{"compound": "NaTl₂TiBr₆", "space_group": "P1̄", "method": "HSE06", "computed direct gap E_g^dir [eV]": 2.62, "computed SOC-corrected band gap [eV]": 2.39}
{"compound": "Rb₂MnI₆", "space_group": "Fm3̄m", "method": "r2SCAN+U+rVV10", "avg. Bader vol. (Rb) [Å3]": 29.9, "avg. Bader vol. (Mn) [Å3]": 11.9, "avg. Bader vol. (I) [Å3]": 46.3}
{"compound": "Ca₃Pt₂Ga₉", "space_group": "Immm", "method": "r²SCAN", "ε_2 at 3 eV excluding the intraband (Drude) term": 14, "ε_2 at 5 eV excluding the intraband (Drude) term": 6.9}
{"compound": "Li₃LaP₂", "space_group": "P3̄m1", "method": "r²SCAN", "E_f [eV/atom]": -1.16}
{"compound": "Ca4SnSe5", "space_group": "C2/m", "method": "r2SCAN+rVV10", "computed lowest direct energy gap with spin–orbit effects [eV]": 2.32, "measured": "Sn0.2Ca0.8Se (alloy, Fm-3m): band gap = 2.0 eV (film)"}
{"compound": "RuSbO₄", "space_group": "I4₁md", "method": "r2SCAN shifted to the HSE06 gap", "computed onset energy in excess of the band gap E_g [eV]": 0.56, "energy at which direct absorption first reaches 10 per micrometre [eV]": 2.48, "direct contribution to the absorption coefficient at 589 nm [per μm]": 6.8, "maximum theoretical PV efficiency for a 0.5-micrometer-thick absorber (direct absorption only) [%]": 15.7}
{"compound": "CoAs₂O₆", "space_group": "P3̄1m", "method": "r2SCAN+U", "T_N [K]": 19, "mean-field estimate of the ordering temperature [K]": 26, "Curie–Weiss θ [K]": -27, "bandwidth of spin-wave excitations [meV]": 4.6, "maximum magnon velocity [km/s]": 3.1, "spin-wave velocity along the slowest direction [km/s]": 2.2, "measured": "Néel temperature = 20 K"}
{"compound": "Hg2Cd3SeS4", "space_group": "I-4m2", "method": "r2SCAN+rVV10", "single-crystal elastic constant C11 [GPa]": 83.8, "single-crystal elastic constant C12 [GPa]": 37.6, "single-crystal elastic constant C13 [GPa]": 54.9, "single-crystal elastic constant C33 [GPa]": 70.2, "single-crystal elastic constant C44 [GPa]": 19.2, "single-crystal elastic constant C66 [GPa]": 7.9}